* alpha-GeSe [Pnma], sheet, 1 layer: DFT-PBE E_vac − E_VBM 4.52 eV; vs expt.: GeSe (orthorhombic (GeS-type, Pnma)): ionisation energy = 5.47 eV (photoemission)
* monoclinic ZrO2 [P21/c], (010) surface, 10.5 Å film: HSE06@PBE E_vac − E_VBM 4.85 eV
* wurtzite MgTe, (11-20) slab, slab thickness = 4.6 Å: DFT-PBEsol E_vac − E_VBM 6.03 eV
* GaAlNAs [P3m1, #156], (11-20) slab, slab thickness = 7.0 Å: DFT-PBE E_vac − E_VBM 4.89 eV